DFT results

| Formula | Symmetry | System | Theory | Remark | Result | experiment |
|---|---|---|---|---|---|---|
| Ge₅Si | #12 | - | DFT (LDA) | doubtful: it includes the strain energy of another functional's geometry | formation energy per atom 0.0 eV/atom | - |
| CaMgSn₂O₆ | #146 | - | r2SCAN0 | - | calculated energy band gap 5.7 eV | - |
| ordered HgS₀.₅Se₀.₂₅Te₀.₂₅ | #121 | V_Te⁰ center, 32 atoms per supercell, pure elements as reference | DFT-PBEsol | - | defect formation energy 1.5 eV | - |
| L12 Ni₃Si | - | - | WC | - | density of electronic states g(E) within roughly 0.4 eV on either side of the Fermi level 0.640 states/eV per atom | - |
| MnFe₂Ni₃ | #38 | (010) facet, 3.4 Å thick film | DFT-PBEsol | - | magnetic moment 2.0 μB per atom | - |
| ordered Rb₀.₈K₀.₂I | #139 | (100) facet, 10.2 Å thick film | N12 | - | conduction band minimum below the vacuum level 1.7 eV | - |
| Rb₂LaOsO₆ | #225 | Sc_La center, substituted fraction x = 1/4 | DFT-PBEsol | - | substitution energy 0.9 eV | - |
| BaSnBi₂ | - | film, in (001) orientation,, slab thickness of about 9 Å, indexed in the ordered cell, Bi atoms nearest the surface replaced with Sb | DFT-PBEsol | - | average nearest-neighbour interatomic distance 3.096 Å; z_max − z_min of the atomic positions 7.043 Å; substituent–host nearest-neighbor distance in the film 2.942 Å | - |
| Sc₅GeSe₅ | #12 | (100) facet, 11.4 Å thick film | DFT-HSE06 | doubtful: it includes the strain energy of another functional's geometry | specific surface energy 1.3 J m⁻² | - |
| W₂TiMoSe₈ | #25 | P_Se center (next to 1 Ti and 2 W), substituted fraction x = 1/16 | optPBE-vdW | doubtful: the average over energy may be far from the value at the Fermi level itself, and can even change the other way | density of electronic states g(E) within roughly 0.4 eV on either side of the Fermi level 0.353 states/eV per atom | - |
| V₆Pd₃NiAg₂ | #12 | - | optPBE-vdW | - | formation energy per atom 0.0 eV/atom | - |
| Y3Si | Pnma | neutral Y vacancy (3-fold site), 32-atom cell | DFT-r2SCAN | - | density of electronic states g(E) within roughly 0.4 eV on either side of the Fermi level 1.089 states/eV per atom | - |
| Mg₄Ag₅Bi | #123 | (110) facet, 7.1 Å thick film | HLE17 | - | calculated energy band gap 0.0 eV | - |
| CsK₂Cl₃ | #71 | (010) facet, 13.1 Å thick film | HSE12 | - | ionization potential (IP) 7.2 eV | - |
| Sr₂IrGe | #160 | - | PET-OMAD-S (machine-learned potential) | - | elastic stiffness c11 81.75 GPa; elastic stiffness c12 36.70 GPa; elastic stiffness c13 -0.01 GPa; elastic stiffness c33 -0.04 GPa; elastic stiffness c44 0.00 GPa | - |
| CuGeNO | #26 | (010) facet, 20.2 Å thick film | DFT-HSE06 | - | ionization potential (IP) 6.2 eV | - |
| MgYPd₄Sn₂ | #166 | (112̄0) facet, 9.2 Å thick film | DFT-r2SCAN | - | specific surface energy 1.0 J m⁻² | - |
| Ba3SiS2O3 | R3m | - | SevenNet-0+D3(BJ) (machine-learned potential) | - | max. Γ phonon freq. (computed cell) 855.1 cm-1 | - |
| Pt₂Sn₃ | #167 | Bi_Sn center, substituted fraction x = 1/18 | DFT-PBEsol | - | substitution energy 0.5 eV | - |
| AgCuF₃ | #62 | (001) facet, 5.5 Å thick film | DFT-PBEsol | doubtful | maximum local spin moment 0.000 μ_B | - |
| Zr₃CoSi₂ | #62 | (001) facet, 10.3 Å thick film | DFT-r2SCAN | - | calculated energy band gap 0.0 eV | - |
| CaSnN₂ | #122 | V_N⁰ center, 32-atom supercell | DFT (LDA) | - | calculated widest DOS gap near the Fermi level EF 1.247 eV; calculated gap between the highest occupied and lowest unoccupied levels 0.000 eV | undoped CaSnN2 (R-3m): band gap = 2.3 eV (UV-vis diffuse reflectance) |
| Cu₃NiTe₂Se₂ | #35 | - | HSEsol | - | incompressibility 21 GPa | - |
| CdCl₂ | #166 | nanosheet, 3 layers thick | r2SCAN+D3(BJ) | - | electron effective mass 0.40 m0 | - |